First-principles data

According to HSEsol, Ag6Mo10O33 (P-1, No. 2) (remark: it relaxed far from the starting structure) has a theoretical electronic band gap of 3.3 eV.
As measured, K4Ge(P2S6)2 (monoclinic) has a band gap of 3.0 eV (single crystal). At the CAM-B3LYP level, K4Ge(P2S6)2 (C2/c) (on the r2SCAN+rVV10 structure) shows a theoretical electronic band gap of 6.0 eV.
Experimentally, BaGa4Se7 (Pc) has a band gap of 2.73 eV. According to HSE06 hybrid DFT, BaGa4Se7 (BGSe) (Pc, No. 7) (lattice parameters and atomic positions from r2SCAN+rVV10) has a theoretical electronic band gap of 2.6 eV.
As measured, CdGa2S4 (I-4) has a band gap of 3.44 eV. At the DFT (PBE) level, defect chalcopyrite CdGa2S4 (I-4) shows a theoretical electronic band gap of 2.1 eV.